Calculated properties

At the AM05 level, Ni2 Sb1 Sn1 (space group P-6m2, No. 187) ((0001) biaxial strain, ε∥ = +2.4%, ε⊥ = 0) shows a calculated band gap of 0.00 eV.

At the PBEsol level, wurtzite indium nitride (space group P63mc, No. 186) ([1-100]–[0001] shear strain: +1.5%) (remark: without LO-TO splitting) shows a highest-frequency Γ mode without LO–TO splitting of 560 1/cm. In experiments on InN (F-43m), the highest zone-centre phonon is 457 cm⁻¹ (film, Raman scattering).

According to DD-PBE0, Hf1 O8 Sn3 (space group P2/m, No. 10) has a calculated band gap of 4.09 eV.

According to PBEsol, Mg5 P4 Sr1 (space group P-3m1, No. 164) has a frequency of the lowest Γ-point optical mode (negative values denote imaginary frequencies) of 87.97 1/cm, a one-third of the trace of the high-frequency dielectric tensor of 8.666 and a mean long-wavelength refractive index of 2.944.

According to HSE06, Bi1 S1 Te1 Tl1 (space group R3m, No. 160) (remark: without LO-TO splitting) has a highest-frequency Γ mode without LO–TO splitting of 179 1/cm.

According to MS0, CsRb2Au3As2 (space group R-3m) (remark: doubtful) has an electron effective mass m* of 0.36 m_e.

At the WC level, In1 N1 Zr3 (space group Pmmm, No. 47) shows a ΔEf of -1.07 eV per atom.

At the r2SCAN level, InGa3AlP5 (space group R3m) shows a frequency of the lowest Γ-point optical mode (negative values denote imaginary frequencies) of 52.15 1/cm, an isotropic average of the lattice thermal conductivity tensor at room temperature of 35.59 W/m·K, an in-plane (⊥ c) lattice thermal conductivity at room temperature of 42.69 W/m·K and a mean κ_lat of the monoisotopic crystal at room temperature of 36.77 W/m·K.

According to LDA (VWN), Cu3 In2 Ni1 (space group P-3m1, No. 164) (-1.2% (10-10) biaxial strain) has a calculated band gap of 0.00 eV.

At the PET-OMat-S (machine-learned potential) level, Cs3 La1 Lu2 S6 (space group Cm, No. 8) shows a V/N of 29.8 Å^3/atom.

At the SevenNet-0+D3(BJ) (machine-learned potential) level, F1 Ge1 Sr1 (space group R-3m, No. 166) shows a V/N of 21.4 Å^3/atom.

At the r2SCAN level, Ga2 Ge1 Te1 (space group I-42d, No. 122) shows a lattice parameter a of 5.962 Å, a cell length c of 11.94 Å, a crystal density of 5.317 g/cm^3, an average nearest-neighbour interatomic distance of 2.515 Å, a minimum distance from Ga to its nearest neighbors of 2.438 Å and a maximum distance from Ga to its first-shell neighbors of 2.745 Å.

At the HSE06 level, monoclinic Cu2SiS3 (space group Cc) (+1.5% biaxial strain in the (001) plane) shows a calculated band gap of 2.45 eV. As measured, unstrained Cu2SiS3 (Cc) has a band gap of 2.56 eV (powder).

At the PBEsol level, Mo1 Ta2 W4 (space group R-3m, No. 166) shows a ΔEf of -0.12 eV per atom.

At the MS1 level, Al1 H3 Na3 Sb3 Sc2 (space group R3, No. 146) shows a V/N of 22.8 Å^3/atom.

According to GW (G₀W₀@r2SCAN), SrPb3Ga4O10 (space group P1) has a calculated lowest direct band-gap energy E_dir of 2.878 eV.